Computed values

BaGaIrO6 (P312) / DFT (PBEsol) / bulk modulus: 88 GPa
BaPbHgO2Br2 (Cm), (010) surface, 4.1 Å film / r2SCAN meta-GGA / calculated E_g: 3.62 eV
Zr2TiNi (P4mm) / r2SCAN meta-GGA / average volume per atom: 18.1 A^3/atom
Ta3NbV (C2/m), (100) surface, 19.8 Å film / HSE12s / electronic DOS in a window of about ±0.2 eV centered on the Fermi energy: 1.146 states/eV per atom
ordered Mg0.25Cd0.25Zn0.5O (Pmm2), substitutional Hg impurity at the Zn site (Hg_Zn), 1 in 8 / SCAN+rVV10 (remark: doubtful: it includes the strain energy of another functional's geometry) / substitution energy E_sub: 2.91 eV
Rh2Pt (Pnma) / HSE06 hybrid DFT (remark: doubtful: it includes the strain energy of another functional's geometry) / ΔH_f: -0.01 eV/atom
KO6Pb2Ru(010) slab (P2_1/c), 12.5 Å film / HSEsol (remark: doubtful: it includes the strain energy of another functional's geometry) / surface energy γ: 0.20 J/m²
BaSbTl(10-10) slab (P6_3mc), 12.6 Å film / WC (remark: doubtful: it includes the strain energy of another functional's geometry) / surface energy γ: 0.75 J/m²
ordered Hg0.2Zn0.8S0.4Te0.6 (Cm) / DFT (PBEsol) / calculated largest eigenvalue gap in the neighborhood of the Fermi level: 0.388 eV / calculated HOMO-LUMO gap: 0.388 eV
CaCoGe2Ni(100) slab (I-4m2), 7.9 Å film / r2SCAN meta-GGA / magnetic moment: 0.20 μB/atom
BaO3Zr (I4/mcm) / rigid-ion Morse (force field) (remark: doubtful) / arithmetic mean of the Voigt and Reuss shear moduli: 104.3 GPa / modulus of elasticity (Hill average): 262.3 GPa / single-crystal elastic constant C11: 375.9 GPa / single-crystal elastic constant C12: 82.82 GPa / single-crystal elastic constant C44: 82.81 GPa / ν (Hill average): 0.258; vs experiment: BaO3Zr (Pm-3m): Young's modulus 240.5 GPa (polycrystal, 96% dense, 298 K), Poisson's ratio 0.31; BaO3Zr (cubic perovskite, Pm-3m): shear modulus 103 GPa
perovskite MnO3Ti / SOGGA (remark: not the ground state) / largest on-site spin moment: 4.393 μB; vs experiment: MnO3Ti (trigonal, R-3): ordered moment 4.55 μB (for Mn, 4.2 K)